Relaxed structures from a DFT study of Fe on Hf's site in HfO2 (Pca21)

They can include metastable forms and reference structures, such as a clean host or a free molecule. Learned potentials proposed many of the starting structures, and made any amorphous part.

A periodic cell (FeHf31O64, charge +4), relaxed in DD-RSH-CAM with forces of up to 0.18 eV/Å left:
96
Lattice="10.4923 0 0 5.2462 -10.0601 0 5.2462 0 -10.1175" pbc="T T T"
Hf 15.937 -8.858 -10.07
Hf 13.27 -6.268 -10.115
Hf 10.683 -3.925 -10.102
Hf 15.855 -3.806 -10.101
Hf 13.246 -1.272 -10.063
Hf 8.181 -1.322 -9.986
O 9.577 -7.402 -9.789
Fe 10.798 -8.836 -9.601
O 6.724 -0.095 -9.054
O 9.244 -4.859 -8.86
O 14.527 -4.883 -8.873
O 14.659 -9.938 -8.817
O 19.932 -9.819 -8.836
O 11.914 -5.272 -8.842
O 17.136 -5.178 -8.847
O 11.997 -0.191 -8.78
O 8.767 -7.333 -8.601
O 16.597 -7.811 -8.399
O 13.908 -7.272 -8.378
O 11.263 -2.873 -8.359
O 6.043 -2.798 -8.385
O 13.897 -2.196 -8.354
O 11.262 -7.986 -8.156
O 8.674 -2.196 -8.23
Hf 13.083 -8.928 -7.563
Hf 15.586 -6.204 -7.564
Hf 10.39 -6.126 -7.571
Hf 7.713 -3.861 -7.553
Hf 12.985 -3.863 -7.576
Hf 5.121 -1.195 -7.575
Hf 18.216 -8.957 -7.513
Hf 10.421 -1.223 -7.496
O 9.123 -4.867 -6.352
O 6.518 -0.194 -6.401
O 9.104 -9.912 -6.317
O 14.388 -9.895 -6.297
O 6.48 -5.191 -6.337
O 11.734 -5.212 -6.321
O 14.338 -4.877 -6.343
O 11.751 -0.158 -6.221
O 7.155 -7.844 -5.865
O 9.737 -7.245 -5.922
O 12.45 -7.901 -5.796
O 15.04 -7.225 -5.796
O 7.168 -2.836 -5.808
O 12.411 -2.82 -5.837
O 4.529 -2.167 -5.821
O 9.807 -2.179 -5.743
Hf 10.673 -8.892 -5.12
Hf 8.057 -6.198 -5.088
Hf 13.294 -6.219 -5.052
Hf 5.432 -3.801 -5.077
Hf 8.049 -1.165 -5.062
Hf 15.917 -8.854 -4.986
Hf 10.698 -3.853 -5.049
Hf 13.303 -1.171 -4.988
O 14.524 -9.87 -3.767
O 9.302 -9.841 -3.783
O 6.677 -5.18 -3.827
O 11.945 -5.2 -3.782
O 9.306 -4.849 -3.811
O 14.549 -4.816 -3.844
O 6.64 -0.178 -3.83
O 11.933 -0.169 -3.548
O 11.223 -7.825 -3.376
O 6.037 -7.796 -3.303
O 8.608 -7.187 -3.321
O 5.984 -2.843 -3.267
O 11.247 -2.84 -3.304
O 3.385 -2.21 -3.3
O 8.598 -2.193 -3.283
O 13.916 -7.205 -3.229
Hf 5.152 -6.098 -2.699
Hf 12.862 -8.821 -2.614
Hf 10.263 -1.252 -2.575
Hf 7.753 -8.759 -2.479
Hf 10.322 -6.187 -2.547
Hf 7.715 -3.858 -2.531
Hf 12.96 -3.831 -2.54
Hf 5.061 -1.178 -2.527
O 8.872 -10.023 -1.256
O 6.429 -5.29 -1.275
O 11.644 -5.13 -1.256
O 3.83 -5.038 -1.307
O 9.05 -4.904 -1.268
O 14.178 -9.882 -1.224
O 6.417 -0.143 -1.246
O 15.561 -9.644 -1.132
O 12.345 -7.778 -0.854
O 9.634 -7.365 -0.868
O 1.86 -2.74 -0.816
O 4.547 -2.292 -0.759
O 9.744 -2.161 -0.778
O 7.159 -2.902 -0.737
O 6.918 -7.99 -0.606
Hf 13.102 -6.103 -0.052

A periodic cell (FeHf31O64, charge +4, net moment 4 μB), relaxed in DD-RSH-CAM with forces of up to 0.13 eV/Å left:
96
Lattice="10.4923 0 0 5.2462 -10.0601 0 5.2462 0 -10.1175" pbc="T T T"
Hf 15.934 -8.85 -10.075
Hf 10.683 -3.937 -10.1
Hf 15.844 -3.805 -10.089
Hf 8.18 -1.342 -9.986
Hf 13.262 -1.264 -10.041
Fe 10.811 -8.828 -9.664
O 9.583 -7.243 -9.619
O 6.741 -0.175 -8.998
O 14.654 -9.955 -8.85
O 11.921 -5.28 -8.857
O 14.527 -4.904 -8.866
O 9.218 -4.813 -8.863
O 19.815 -9.888 -8.823
O 17.114 -5.183 -8.839
O 11.946 -0.232 -8.789
O 8.703 -7.274 -8.488
O 16.6 -7.833 -8.397
O 13.949 -7.311 -8.417
O 6.032 -2.811 -8.361
O 13.904 -2.251 -8.361
O 11.257 -2.897 -8.343
O 8.671 -2.192 -8.213
O 11.342 -7.937 -7.964
Hf 13.094 -8.987 -7.659
Hf 10.401 -6.159 -7.584
Hf 15.597 -6.217 -7.571
Hf 7.721 -3.874 -7.559
Hf 12.984 -3.884 -7.594
Hf 5.104 -1.191 -7.583
Hf 18.201 -9.008 -7.541
Hf 10.413 -1.239 -7.506
O 6.505 -0.184 -6.378
O 9.082 -9.913 -6.294
O 14.37 -9.874 -6.317
O 11.777 -5.262 -6.311
O 6.497 -5.204 -6.335
O 9.144 -4.867 -6.347
O 14.384 -4.831 -6.344
O 11.738 -0.173 -6.231
O 7.168 -7.847 -5.879
O 12.495 -7.887 -5.814
O 9.8 -7.23 -5.84
O 15.012 -7.213 -5.792
O 7.18 -2.839 -5.808
O 12.415 -2.848 -5.839
O 4.534 -2.147 -5.8
O 9.815 -2.164 -5.73
Hf 10.592 -8.951 -5.087
Hf 8.074 -6.204 -5.092
Hf 10.692 -3.857 -5.057
Hf 5.466 -3.778 -5.088
Hf 8.037 -1.153 -5.078
Hf 15.924 -8.853 -5.003
Hf 13.36 -6.073 -5.023
Hf 13.275 -1.2 -4.985
O 9.287 -9.857 -3.774
O 14.502 -9.854 -3.808
O 6.687 -5.174 -3.828
O 11.954 -5.178 -3.774
O 9.311 -4.839 -3.806
O 14.565 -4.794 -3.843
O 6.636 -0.165 -3.833
O 11.917 -0.165 -3.577
O 11.226 -7.823 -3.389
O 6.038 -7.785 -3.333
O 8.612 -7.186 -3.319
O 13.913 -7.19 -3.266
O 5.981 -2.839 -3.263
O 11.246 -2.835 -3.308
O 3.37 -2.209 -3.287
O 8.579 -2.188 -3.3
Hf 5.174 -6.094 -2.7
Hf 12.858 -8.807 -2.616
Hf 10.329 -6.183 -2.559
Hf 10.237 -1.244 -2.605
Hf 7.744 -8.757 -2.494
Hf 7.715 -3.851 -2.524
Hf 12.947 -3.815 -2.511
Hf 5.055 -1.19 -2.511
O 8.833 -10.042 -1.268
O 14.121 -9.935 -1.288
O 15.493 -9.609 -1.277
O 6.433 -5.288 -1.278
O 3.834 -5.054 -1.313
O 11.638 -5.132 -1.252
O 9.056 -4.893 -1.268
O 6.383 -0.125 -1.254
O 9.685 -7.349 -0.882
O 12.401 -7.789 -0.834
O 1.864 -2.772 -0.79
O 4.546 -2.308 -0.762
O 9.764 -2.153 -0.784
O 6.985 -7.949 -0.684
O 7.161 -2.899 -0.73
Hf 8.054 -6.267 -0.014
Hf 13.097 -6.087 -0.033

A periodic cell (FeHf31O64, charge +3, net moment 1 μB), relaxed in DD-RSH-CAM with forces of up to 0.20 eV/Å left:
96
Lattice="10.4923 0 0 5.2462 -10.0601 0 5.2462 0 -10.1175" pbc="T T T"
Hf 15.963 -8.869 -10.055
Hf 13.295 -6.245 -10.087
Hf 10.698 -3.918 -10.094
Hf 15.887 -3.824 -10.108
Hf 13.251 -1.263 -10.062
Hf 18.451 -6.173 -10.021
Hf 8.172 -1.323 -9.983
Fe 10.827 -8.804 -9.78
O 6.692 -0.07 -9.055
O 19.943 -9.756 -8.919
O 14.528 -4.861 -8.862
O 14.643 -9.927 -8.84
O 11.915 -5.241 -8.835
O 17.137 -5.161 -8.827
O 9.286 -4.833 -8.844
O 12.017 -0.144 -8.79
O 16.514 -7.819 -8.369
O 6.045 -2.768 -8.39
O 11.272 -2.829 -8.366
O 11.24 -7.89 -8.269
O 13.882 -7.23 -8.337
O 13.89 -2.165 -8.346
O 8.578 -7.138 -8.245
O 8.664 -2.183 -8.22
Hf 13.031 -8.89 -7.586
Hf 15.583 -6.184 -7.551
Hf 12.966 -3.857 -7.571
Hf 5.105 -1.147 -7.614
Hf 18.241 -8.823 -7.529
Hf 10.323 -6.175 -7.542
Hf 7.702 -3.852 -7.529
Hf 10.43 -1.183 -7.496
O 6.505 -0.181 -6.413
O 9.106 -9.876 -6.346
O 14.364 -9.875 -6.327
O 6.464 -5.184 -6.308
O 11.73 -5.203 -6.315
O 14.332 -4.853 -6.323
O 9.102 -4.836 -6.312
O 11.733 -0.154 -6.217
O 7.154 -7.863 -5.775
O 12.426 -7.894 -5.81
O 9.781 -7.203 -5.787
O 15.036 -7.217 -5.791
O 7.147 -2.839 -5.79
O 12.398 -2.819 -5.835
O 4.535 -2.152 -5.829
O 9.81 -2.167 -5.741
Hf 10.668 -8.896 -5.102
Hf 8.045 -6.192 -5.057
Hf 13.291 -6.212 -5.058
Hf 10.684 -3.868 -5.056
Hf 8.041 -1.159 -5.089
Hf 15.904 -8.863 -4.994
Hf 5.405 -3.806 -5.044
Hf 13.297 -1.172 -5.026
O 9.282 -9.85 -3.795
O 14.507 -9.898 -3.794
O 6.653 -5.21 -3.787
O 11.932 -5.233 -3.775
O 9.295 -4.852 -3.788
O 14.541 -4.855 -3.801
O 6.631 -0.193 -3.84
O 11.923 -0.213 -3.584
O 11.211 -7.863 -3.308
O 6.015 -7.843 -3.271
O 8.595 -7.186 -3.267
O 13.888 -7.236 -3.257
O 11.243 -2.899 -3.292
O 3.377 -2.234 -3.316
O 8.572 -2.221 -3.309
O 5.966 -2.861 -3.239
Hf 12.87 -8.849 -2.609
Hf 5.112 -6.173 -2.609
Hf 10.253 -1.315 -2.616
Hf 7.749 -8.804 -2.529
Hf 10.333 -6.185 -2.526
Hf 7.704 -3.883 -2.524
Hf 12.97 -3.877 -2.52
Hf 5.041 -1.192 -2.524
O 8.861 -10.043 -1.28
O 14.21 -9.941 -1.281
O 3.829 -5.001 -1.252
O 9.062 -4.904 -1.255
O 6.42 -0.159 -1.255
O 15.612 -9.759 -1.22
O 6.446 -5.319 -1.24
O 11.675 -5.175 -1.227
O 12.472 -7.843 -0.774
O 9.702 -7.333 -0.805
O 1.864 -2.742 -0.82
O 9.734 -2.2 -0.793
O 7.162 -2.901 -0.737
O 4.546 -2.275 -0.743
O 7.032 -8.054 -0.607
O 4.599 -7.39 -0.498

A periodic cell (FeHf31O64, charge +3, net moment 5 μB), relaxed in DD-RSH-CAM with forces of up to 0.23 eV/Å left:
96
Lattice="10.4923 0 0 5.2462 -10.0601 0 5.2462 0 -10.1175" pbc="T T T"
Hf 13.309 -6.245 -10.113
Hf 18.459 -6.16 -10.054
Hf 10.675 -3.934 -10.116
Hf 15.893 -3.827 -10.109
Hf 13.195 -1.346 -10.078
Hf 15.989 -8.856 -10.039
Hf 8.196 -1.318 -9.969
Fe 10.908 -8.76 -9.815
O 6.757 -0.13 -8.977
O 19.95 -9.804 -8.857
O 14.53 -4.847 -8.86
O 14.697 -9.949 -8.828
O 11.916 -5.24 -8.847
O 17.139 -5.176 -8.834
O 9.289 -4.843 -8.845
O 12.113 -0.105 -8.787
O 13.876 -7.241 -8.352
O 6.041 -2.805 -8.374
O 11.315 -2.794 -8.42
O 13.91 -2.164 -8.351
O 16.511 -7.825 -8.329
O 8.599 -7.164 -8.298
O 11.238 -7.882 -8.196
O 8.693 -2.219 -8.221
Hf 15.574 -6.18 -7.558
Hf 12.964 -3.865 -7.583
Hf 13.041 -8.89 -7.549
Hf 18.231 -8.779 -7.474
Hf 10.326 -6.179 -7.545
Hf 7.707 -3.87 -7.538
Hf 5.134 -1.216 -7.543
Hf 10.442 -1.203 -7.481
O 6.496 -0.18 -6.375
O 9.093 -9.893 -6.332
O 14.355 -9.893 -6.312
O 6.465 -5.196 -6.312
O 11.733 -5.201 -6.321
O 14.332 -4.852 -6.325
O 9.104 -4.837 -6.311
O 11.713 -0.14 -6.203
O 12.381 -2.801 -5.863
O 12.429 -7.905 -5.773
O 9.76 -7.215 -5.8
O 15.021 -7.22 -5.8
O 7.131 -2.834 -5.812
O 4.524 -2.173 -5.807
O 7.141 -7.854 -5.745
O 9.797 -2.174 -5.742
Hf 10.658 -8.894 -5.092
Hf 13.288 -6.211 -5.054
Hf 10.683 -3.869 -5.057
Hf 8.024 -1.167 -5.076
Hf 15.881 -8.861 -4.979
Hf 8.051 -6.18 -5.049
Hf 5.406 -3.829 -5.037
Hf 13.279 -1.161 -5.02
O 9.277 -9.852 -3.8
O 14.488 -9.898 -3.78
O 6.653 -5.21 -3.798
O 11.927 -5.226 -3.778
O 14.529 -4.858 -3.804
O 9.295 -4.847 -3.794
O 6.618 -0.202 -3.819
O 11.905 -0.213 -3.578
O 11.201 -7.868 -3.303
O 6.012 -7.836 -3.282
O 8.611 -7.17 -3.268
O 13.874 -7.237 -3.256
O 5.961 -2.863 -3.252
O 11.238 -2.89 -3.303
O 3.369 -2.226 -3.319
O 8.564 -2.228 -3.311
Hf 12.859 -8.856 -2.601
Hf 5.097 -6.184 -2.605
Hf 10.237 -1.317 -2.61
Hf 7.762 -8.793 -2.548
Hf 10.346 -6.183 -2.522
Hf 7.7 -3.901 -2.547
Hf 12.965 -3.855 -2.52
Hf 5.036 -1.19 -2.523
O 8.856 -10.038 -1.283
O 15.515 -9.743 -1.261
O 6.438 -5.322 -1.252
O 3.823 -4.919 -1.253
O 9.067 -4.899 -1.266
O 14.133 -9.975 -1.25
O 11.686 -5.158 -1.236
O 6.404 -0.172 -1.238
O 12.47 -7.838 -0.78
O 9.768 -7.298 -0.781
O 7.145 -2.943 -0.771
O 1.85 -2.712 -0.818
O 9.714 -2.208 -0.788
O 7.129 -7.99 -0.703
O 4.562 -2.269 -0.746
O 4.568 -7.245 -0.649

A periodic cell (FeHf31O64, charge +2, net moment 4 μB), relaxed in DD-RSH-CAM with forces of up to 0.31 eV/Å left:
96
Lattice="10.4923 0 0 5.2462 -10.0601 0 5.2462 0 -10.1175" pbc="T T T"
Hf 15.917 -8.862 -10.088
Hf 13.319 -6.079 -10.054
Hf 10.661 -3.872 -10.101
Hf 15.896 -3.814 -10.103
Hf 8.072 -1.216 -10.096
Hf 18.38 -6.145 -10.011
Fe 10.976 -9.093 -9.763
O 20.096 -9.906 -9.038
O 14.624 -9.898 -8.851
O 11.89 -5.205 -8.817
O 17.127 -5.163 -8.801
O 9.273 -4.841 -8.835
O 14.506 -4.821 -8.839
O 6.777 -0.166 -8.787
O 12.036 -0.085 -8.836
O 16.492 -7.783 -8.367
O 8.653 -7.233 -8.408
O 11.242 -2.813 -8.373
O 11.243 -7.978 -8.322
O 13.838 -7.203 -8.349
O 5.991 -2.824 -8.326
O 8.615 -2.172 -8.315
O 13.855 -2.128 -8.297
Hf 10.326 -6.212 -7.572
Hf 5.12 -1.189 -7.556
Hf 10.361 -1.181 -7.554
Hf 13.023 -8.85 -7.498
Hf 18.199 -8.801 -7.541
Hf 15.553 -6.178 -7.534
Hf 7.721 -3.817 -7.536
Hf 12.934 -3.804 -7.545
O 9.08 -9.879 -6.396
O 14.345 -9.897 -6.316
O 6.439 -5.191 -6.297
O 11.681 -5.192 -6.297
O 9.072 -4.882 -6.32
O 14.303 -4.84 -6.303
O 6.473 -0.165 -6.3
O 11.704 -0.158 -6.293
O 12.386 -7.85 -5.785
O 7.122 -7.845 -5.828
O 9.741 -7.243 -5.832
O 14.984 -7.229 -5.816
O 7.141 -2.835 -5.787
O 12.373 -2.824 -5.798
O 4.521 -2.163 -5.782
O 9.765 -2.207 -5.821
Hf 10.659 -8.883 -5.055
Hf 13.28 -1.171 -5.067
Hf 15.888 -8.883 -5.044
Hf 8.033 -6.204 -5.038
Hf 13.27 -6.187 -5.016
Hf 5.407 -3.825 -5.041
Hf 10.653 -3.84 -5.004
Hf 8.047 -1.172 -5.036
O 9.245 -9.866 -3.815
O 14.533 -9.879 -3.821
O 6.653 -5.201 -3.783
O 11.917 -5.211 -3.754
O 9.284 -4.885 -3.784
O 14.538 -4.838 -3.779
O 6.64 -0.195 -3.784
O 11.897 -0.203 -3.739
O 6.016 -7.858 -3.33
O 11.191 -7.863 -3.285
O 8.558 -7.233 -3.25
O 5.969 -2.842 -3.258
O 3.331 -2.195 -3.285
O 8.625 -2.212 -3.304
O 13.897 -7.23 -3.237
O 11.216 -2.86 -3.22
Hf 7.683 -8.934 -2.567
Hf 5.141 -6.182 -2.613
Hf 12.928 -8.896 -2.538
Hf 10.298 -6.221 -2.512
Hf 12.941 -3.855 -2.502
Hf 7.707 -3.83 -2.522
Hf 5.058 -1.177 -2.534
Hf 10.282 -1.14 -2.464
O 14.123 -10.05 -1.397
O 8.984 -9.897 -1.26
O 6.467 -5.22 -1.254
O 11.646 -5.212 -1.218
O 3.839 -5.111 -1.232
O 9.076 -4.829 -1.247
O 6.336 -0.148 -1.238
O 1.141 -0.095 -1.095
O 12.464 -7.836 -0.755
O 9.626 -7.27 -0.757
O 4.492 -2.26 -0.789
O 6.766 -7.775 -0.655
O 5.355 -7.59 -0.746
O 1.923 -2.874 -0.721
O 7.142 -2.846 -0.748
O 9.768 -2.201 -0.735
Hf 8.028 -1.185 -0.009

A periodic cell (FeHf31O64, charge +1, net moment 3 μB), relaxed in DD-RSH-CAM with forces of up to 0.22 eV/Å left:
96
Lattice="10.4923 0 0 5.2462 -10.0601 0 5.2462 0 -10.1175" pbc="T T T"
Hf 15.911 -8.874 -10.096
Hf 18.468 -6.176 -10.057
Hf 13.347 -6.079 -10.051
Hf 10.66 -3.854 -10.097
Hf 15.922 -3.819 -10.1
Hf 8.037 -1.169 -10.112
Hf 13.275 -1.176 -10.111
Fe 10.744 -9.05 -9.902
O 14.547 -9.878 -8.86
O 19.813 -9.894 -8.885
O 9.306 -4.868 -8.853
O 11.927 -0.154 -8.854
O 11.93 -5.177 -8.819
O 17.169 -5.185 -8.828
O 14.556 -4.836 -8.836
O 6.691 -0.182 -8.828
O 11.219 -7.88 -8.333
O 16.471 -7.851 -8.332
O 8.588 -7.197 -8.317
O 13.842 -7.205 -8.33
O 5.972 -2.837 -8.311
O 11.209 -2.831 -8.341
O 8.591 -2.177 -8.327
O 13.829 -2.173 -8.308
Hf 12.95 -8.863 -7.561
Hf 18.212 -8.875 -7.587
Hf 10.331 -6.222 -7.56
Hf 7.716 -3.831 -7.552
Hf 5.077 -1.175 -7.575
Hf 10.327 -1.167 -7.584
Hf 15.578 -6.205 -7.548
Hf 12.937 -3.823 -7.544
O 9.078 -9.88 -6.332
O 14.331 -9.873 -6.328
O 6.446 -5.2 -6.306
O 11.688 -5.203 -6.293
O 9.068 -4.857 -6.311
O 14.308 -4.852 -6.317
O 6.454 -0.172 -6.319
O 11.701 -0.177 -6.328
O 7.147 -7.88 -5.798
O 12.398 -7.872 -5.781
O 9.77 -7.221 -5.79
O 15.016 -7.204 -5.776
O 7.144 -2.842 -5.782
O 12.38 -2.845 -5.779
O 4.515 -2.181 -5.793
O 9.766 -2.187 -5.811
Hf 15.901 -8.89 -5.063
Hf 5.41 -3.838 -5.056
Hf 8.045 -1.166 -5.054
Hf 13.279 -1.177 -5.064
Hf 10.662 -8.888 -5.048
Hf 8.04 -6.218 -5.046
Hf 13.266 -6.194 -5.037
Hf 10.642 -3.844 -5.021
O 9.27 -9.885 -3.8
O 14.531 -9.878 -3.808
O 6.653 -5.207 -3.78
O 11.909 -5.209 -3.767
O 9.279 -4.871 -3.781
O 14.524 -4.838 -3.804
O 6.652 -0.194 -3.791
O 11.895 -0.193 -3.803
O 5.987 -7.877 -3.261
O 11.204 -7.877 -3.264
O 8.582 -7.228 -3.259
O 3.329 -2.18 -3.265
O 8.592 -2.197 -3.285
O 13.859 -7.212 -3.225
O 5.952 -2.862 -3.248
O 11.2 -2.851 -3.233
Hf 7.701 -8.939 -2.595
Hf 5.098 -6.176 -2.609
Hf 12.941 -8.905 -2.528
Hf 10.319 -6.215 -2.512
Hf 12.937 -3.85 -2.507
Hf 7.714 -3.83 -2.536
Hf 5.071 -1.185 -2.523
Hf 10.316 -1.142 -2.481
O 14.232 -9.954 -1.314
O 9.034 -9.852 -1.258
O 3.839 -4.944 -1.26
O 9.084 -4.814 -1.255
O 6.401 -0.161 -1.257
O 6.444 -5.332 -1.212
O 11.683 -5.208 -1.235
O 1.196 -0.139 -1.234
O 12.453 -7.863 -0.732
O 7.161 -7.843 -0.72
O 4.616 -7.379 -0.721
O 9.746 -7.206 -0.719
O 1.919 -2.855 -0.725
O 7.148 -2.884 -0.747
O 4.52 -2.197 -0.75
O 9.777 -2.176 -0.717

A periodic cell (FeHf31O64, net moment 4 μB), relaxed in DD-RSH-CAM with forces of up to 0.22 eV/Å left:
96
Lattice="10.4923 0 0 5.2462 -10.0601 0 5.2462 0 -10.1175" pbc="T T T"
Hf 15.906 -8.886 -10.105
Hf 13.274 -6.219 -10.09
Hf 18.463 -6.166 -10.052
Hf 10.661 -3.85 -10.1
Hf 15.884 -3.844 -10.094
Hf 8.03 -1.178 -10.114
Fe 10.845 -8.961 -9.931
O 14.557 -9.883 -8.861
O 19.825 -9.875 -8.907
O 9.293 -4.853 -8.854
O 11.928 -0.164 -8.856
O 11.917 -5.204 -8.838
O 17.149 -5.19 -8.827
O 14.538 -4.852 -8.835
O 6.705 -0.182 -8.814
O 11.223 -7.872 -8.291
O 16.476 -7.857 -8.34
O 8.586 -7.178 -8.301
O 13.846 -7.21 -8.308
O 5.967 -2.84 -8.312
O 11.219 -2.844 -8.329
O 8.596 -2.174 -8.314
O 13.84 -2.169 -8.319
Hf 12.959 -8.872 -7.555
Hf 18.224 -8.875 -7.606
Hf 10.331 -6.204 -7.561
Hf 15.572 -6.205 -7.559
Hf 7.71 -3.831 -7.56
Hf 12.953 -3.841 -7.57
Hf 5.079 -1.152 -7.597
Hf 10.338 -1.174 -7.582
O 9.082 -9.87 -6.341
O 14.34 -9.881 -6.333
O 6.447 -5.194 -6.31
O 11.701 -5.201 -6.299
O 9.073 -4.853 -6.317
O 14.316 -4.849 -6.312
O 6.458 -0.173 -6.314
O 11.716 -0.177 -6.325
O 7.16 -7.872 -5.814
O 12.409 -7.884 -5.761
O 9.783 -7.205 -5.77
O 15.023 -7.201 -5.777
O 7.156 -2.843 -5.788
O 12.398 -2.843 -5.784
O 4.524 -2.162 -5.793
O 9.784 -2.182 -5.803
Hf 15.922 -8.886 -5.061
Hf 5.412 -3.823 -5.061
Hf 8.049 -1.171 -5.053
Hf 10.654 -8.891 -5.043
Hf 8.042 -6.214 -5.045
Hf 13.274 -6.201 -5.035
Hf 10.661 -3.842 -5.023
Hf 13.282 -1.162 -5.047
O 9.279 -9.887 -3.796
O 14.532 -9.875 -3.824
O 6.659 -5.2 -3.789
O 11.916 -5.207 -3.768
O 9.285 -4.86 -3.785
O 14.537 -4.838 -3.802
O 6.654 -0.194 -3.794
O 11.902 -0.169 -3.776
O 5.965 -7.855 -3.293
O 11.198 -7.883 -3.254
O 5.955 -2.852 -3.26
O 3.325 -2.186 -3.262
O 8.593 -2.196 -3.289
O 8.567 -7.212 -3.24
O 13.853 -7.205 -3.224
O 11.207 -2.853 -3.236
Hf 5.101 -6.168 -2.598
Hf 7.654 -8.876 -2.475
Hf 12.943 -8.906 -2.541
Hf 10.308 -6.216 -2.515
Hf 12.937 -3.85 -2.496
Hf 7.705 -3.835 -2.515
Hf 5.061 -1.176 -2.522
Hf 10.314 -1.141 -2.491
O 14.219 -9.981 -1.357
O 9.054 -9.887 -1.262
O 3.815 -4.954 -1.26
O 9.042 -4.87 -1.253
O 6.402 -0.157 -1.265
O 6.404 -5.24 -1.246
O 11.665 -5.21 -1.235
O 1.187 -0.178 -1.215
O 4.51 -2.209 -0.751
O 7.116 -7.874 -0.697
O 12.484 -7.87 -0.731
O 4.565 -7.392 -0.713
O 9.781 -7.218 -0.721
O 1.915 -2.876 -0.707
O 7.144 -2.851 -0.742
O 9.77 -2.204 -0.737
Hf 8.047 -1.157 -0.005

A periodic cell (FeHf31O64, charge -1, net moment 5 μB), relaxed in DD-RSH-CAM with forces of up to 0.19 eV/Å left:
96
Lattice="10.4923 0 0 5.2462 -10.0601 0 5.2462 0 -10.1175" pbc="T T T"
Hf 15.894 -8.885 -10.107
Hf 13.272 -6.212 -10.097
Hf 18.555 -6.248 -10.091
Hf 15.913 -3.865 -10.102
Hf 10.658 -3.842 -10.103
Hf 7.993 -1.153 -10.11
Fe 10.74 -8.773 -9.993
O 14.527 -9.883 -8.858
O 19.807 -9.837 -8.916
O 11.91 -0.177 -8.858
O 11.921 -5.194 -8.838
O 17.168 -5.214 -8.845
O 9.301 -4.849 -8.842
O 14.541 -4.849 -8.838
O 6.672 -0.169 -8.823
O 11.22 -7.863 -8.287
O 16.458 -7.884 -8.316
O 8.583 -7.187 -8.281
O 13.842 -7.207 -8.313
O 5.968 -2.846 -8.32
O 11.219 -2.843 -8.319
O 8.587 -2.18 -8.317
O 13.841 -2.157 -8.31
Hf 12.944 -8.88 -7.577
Hf 18.216 -8.888 -7.607
Hf 10.331 -6.198 -7.562
Hf 15.581 -6.208 -7.573
Hf 7.704 -3.852 -7.574
Hf 12.96 -3.837 -7.57
Hf 10.322 -1.174 -7.59
Hf 5.091 -1.134 -7.624
O 9.089 -9.876 -6.345
O 14.331 -9.886 -6.334
O 6.446 -5.205 -6.312
O 11.701 -5.197 -6.309
O 9.07 -4.853 -6.308
O 14.321 -4.852 -6.311
O 6.456 -0.173 -6.313
O 11.715 -0.184 -6.332
O 7.168 -7.886 -5.799
O 12.411 -7.882 -5.769
O 9.789 -7.203 -5.766
O 15.029 -7.212 -5.789
O 7.158 -2.855 -5.784
O 12.406 -2.849 -5.779
O 4.539 -2.172 -5.795
O 9.786 -2.181 -5.801
Hf 15.921 -8.893 -5.062
Hf 13.299 -1.172 -5.055
Hf 10.664 -8.886 -5.041
Hf 8.035 -6.216 -5.036
Hf 13.295 -6.207 -5.032
Hf 5.412 -3.846 -5.039
Hf 10.662 -3.843 -5.028
Hf 8.047 -1.179 -5.048
O 9.287 -9.892 -3.799
O 14.544 -9.884 -3.821
O 6.676 -5.204 -3.78
O 11.919 -5.208 -3.784
O 9.298 -4.867 -3.784
O 14.549 -4.869 -3.773
O 6.67 -0.185 -3.789
O 11.912 -0.179 -3.792
O 5.961 -7.876 -3.284
O 11.195 -7.885 -3.256
O 5.959 -2.849 -3.254
O 3.334 -2.191 -3.266
O 8.595 -2.204 -3.29
O 8.572 -7.217 -3.241
O 13.827 -7.215 -3.244
O 11.207 -2.855 -3.241
Hf 7.653 -8.886 -2.48
Hf 12.948 -8.901 -2.513
Hf 5.08 -6.246 -2.478
Hf 10.319 -6.217 -2.512
Hf 12.946 -3.859 -2.507
Hf 7.704 -3.848 -2.515
Hf 5.066 -1.178 -2.517
Hf 10.322 -1.148 -2.482
O 14.216 -9.997 -1.353
O 9.051 -9.885 -1.263
O 11.696 -5.219 -1.258
O 9.063 -4.864 -1.255
O 6.397 -0.167 -1.26
O 6.441 -5.202 -1.248
O 3.825 -4.884 -1.247
O 1.181 -0.163 -1.235
O 7.135 -7.87 -0.707
O 12.392 -7.893 -0.722
O 4.54 -7.28 -0.697
O 9.771 -7.209 -0.723
O 1.911 -2.86 -0.723
O 7.146 -2.841 -0.737
O 4.51 -2.186 -0.735
O 9.776 -2.212 -0.724
Hf 8.05 -1.16 -0.001
